Simulation summary

* Hf2ZrWC4 [C2/m, monoclinic]: PET-MAD-S 1.6 (machine-learned potential) formation energy from the elements -0.83 eV atom⁻¹
* ordered Zr0.5Ti0.5NI [Pmm2, orthorhombic], freestanding sheet, 1L nanosheet: PBE+D3(BJ) formation energy from the elements -1.41 eV atom⁻¹
* Hf2TaW2C5 [C2/m]: PET-OMat-S (machine-learned potential) formation energy from the elements -0.49 eV atom⁻¹
* ordered Ga0.5Al0.5Sb0.875As0.125 [R3m, rhombohedral]: LDA (remark: doubtful: it includes the strain energy of another functional's geometry) formation energy from the elements -0.18 eV atom⁻¹
* ordered InP0.6As0.4 [R3m, rhombohedral]: GGA-PBEsol formation energy from the elements -0.19 eV atom⁻¹
* B3N2P [P3m1, trigonal]: GGA-PBEsol formation energy from the elements -0.58 eV atom⁻¹
* BaSrNbTiO6 [P4/nmm, tetragonal]: MACE-MPA-0 (machine-learned potential) formation energy from the elements -3.09 eV atom⁻¹
* ordered PdTe0.5Se0.5S [P2_1, monoclinic]: LDA (remark: doubtful: it includes the strain energy of another functional's geometry) formation energy from the elements -0.31 eV atom⁻¹
* Lu2FeNi3B4C2 [C222, orthorhombic]: PET-OMat-S (machine-learned potential) formation energy from the elements -0.51 eV atom⁻¹
* TiTa2N3 [I4/mmm, tetragonal]: PET-OMAD-S (machine-learned potential) formation energy from the elements -1.40 eV atom⁻¹
* Mo3SnTe8 [Pm, monoclinic]: LDA (remark: doubtful: it includes the strain energy of another functional's geometry) formation energy from the elements -0.08 eV atom⁻¹
* YInAl10N12 [P-1, triclinic]: GGA-PBEsol (remark: doubtful: it includes the strain energy of another functional's geometry) formation energy from the elements -1.33 eV atom⁻¹
* Sc3RuC4 [Immm, orthorhombic]: PET-OMat-S (machine-learned potential) formation energy from the elements -0.51 eV atom⁻¹
* LaTaO4 [C2/c]: MACE-MPA-0+D3(BJ) (machine-learned potential) formation energy from the elements -3.48 eV atom⁻¹
* ordered Ta0.5Nb0.5P [Imm2, orthorhombic]: PET-MAD-S 1.6 (machine-learned potential) formation energy from the elements -1.06 eV atom⁻¹
* Cr3Si-type Nb3Al: PET-OMat-S (machine-learned potential) formation energy from the elements -0.18 eV atom⁻¹; vs experiment: formation enthalpy = -77 kJ/mol (powder, 298 K, Knudsen effusion vapour pressure)
* MoTe2 [P21/m]: SevenNet-l3i5 (machine-learned potential) (remark: doubtful: it includes the strain energy of another functional's geometry) formation energy from the elements -0.25 eV atom⁻¹; vs experiment: formation enthalpy = -84 kJ/mol (powder, 298.15 K, quoted from O'Hare and Hope)
* AgPdAl2 [Fm-3m, cubic]: LDA (remark: doubtful: it includes the strain energy of another functional's geometry) formation energy from the elements -0.47 eV atom⁻¹
* PdP2 [C2/c, monoclinic]: GGA-PBEsol (remark: doubtful: it includes the strain energy of another functional's geometry) formation energy from the elements -0.48 eV atom⁻¹
* ordered Ba0.5Sr0.5ZnOS [Amm2, orthorhombic]: optB88-vdW formation energy from the elements -2.11 eV atom⁻¹
* MnZnOTe [P3m1, trigonal]: GGA-PBE formation energy from the elements -0.60 eV atom⁻¹
* ordered AlAs0.125P0.375Sb0.5 [R3m, rhombohedral]: PBE+D3(BJ) (remark: doubtful: it includes the strain energy of another functional's geometry) formation energy from the elements -0.24 eV atom⁻¹
* K3Au3Sb2 [R-3m, rhombohedral]: GGA-PBEsol (remark: doubtful: it includes the strain energy of another functional's geometry) formation energy from the elements -0.40 eV atom⁻¹
* ordered Si1.5Ge0.5N2O [P1, triclinic]: GGA-PBE (remark: doubtful: it includes the strain energy of another functional's geometry) formation energy from the elements -1.34 eV atom⁻¹